Bi2Cl2I3Br [P1] by PET-OMat-S+D3(BJ) (machine-learned potential) => V/N 38.3 Å3/atom
Sc3AlC [Cmmm] by DFT-r2SCAN => ρ 3.147 g/cm³, ⟨dNN⟩ 2.385 angstrom, lattice parameter along the a axis 6.377 angstrom, unit-cell parameter b 12.71 angstrom, c 4.526 angstrom, average of the 6 shortest interatomic distances from the C site 2.247 angstrom
Sn2Ru [I4/mcm], (110) biaxial strain, ε = +2% by DFT-r2SCAN => mean density of states in a window of roughly ±0.2 eV centred on EF 0.590 states/eV per atom, E_strain 11.08 meV/atom, mean in-plane stress (negative in compression) 4.261 GPa
Cu7Ge [Fm-3m] by DFT-PBEsol => V/N 11.7 Å3/atom
Cs3NaW2O8 [P-3m1] by DFT-HSE06 => maximum zone-centre vibrational frequency of the computational cell 960.8 cm^-1
Ca4SbTe2Cl [I4/mmm] by DFT-PBEsol => direction-averaged hole mass mh (harmonic mean) 0.498 m0, shear modulus (VRH average) 23.00 GPa, isotropic Young's modulus in the Voigt–Reuss–Hill (VRH) scheme 57.05 GPa, C11 92.72 GPa, C12 13.56 GPa, C13 14.26 GPa
In2Zn2PtPdTi2 [P-4m2] by DFT-r2SCAN => ρ 9.570 g/cm³, ⟨dNN⟩ 2.750 angstrom, lattice parameter along the a axis 4.538 angstrom, c 6.384 angstrom, average of the 8 shortest interatomic distances from the Pt site 2.773 angstrom
BiScS3 [R3c], -1.6% uniaxial deformation along [1-100] by DFT-PBEsol => lowest zone-centre optic mode frequency (negative when imaginary) 57.87 cm^-1
Sn2AuInCu2 [P-4m2] by DFT-HSE06 => formation energy -0.01 eV/atom
SiP [R3m], at 1 GPa by HSE06+D3(BJ) => calculated minimum vertical band gap 2.634 eV [observed: SiP (Cmc21) at ambient pressure: band gap = 1.71 eV]
In4Al2AsSb5 [P3m1], +2% biaxial strain in the (0001) plane, other dimensions held by PET-OMat-S (machine-learned potential) (remark: without LO-TO splitting) => highest phonon wavenumber at q = 0 (without LO–TO splitting) 292 cm^-1
ZnFr2F4 [I4/mmm] by r²SCAN+D4+SOC (remark: doubtful) => direction-averaged hole mass mh (harmonic mean) 3.597 m0
Ga2In2PAs3 [P3m1] by DFT-PBEsol (remark: without LO-TO splitting) => highest phonon wavenumber at q = 0 (without LO–TO splitting) 321 cm^-1
Ag2ZrHf [P4mm] by LAK => mean density of states in a window of roughly ±0.2 eV centred on EF 0.558 states/eV per atom, average Fermi velocity 4.395 10⁵ m/s
InBa2 [I4/mcm] by DFT-HSE06 (remark: without LO-TO splitting) => highest phonon wavenumber at q = 0 (without LO–TO splitting) 86 cm^-1
LuScO3 (lutetium scandate) [P21/m] by DFT-r2SCAN => ρ 7.423 g/cm³, ⟨dNN⟩ 2.091 angstrom, lattice parameter along the a axis 5.697 angstrom, unit-cell parameter b 3.603 angstrom, c 5.849 angstrom, conventional unit cell angle β 93.30 °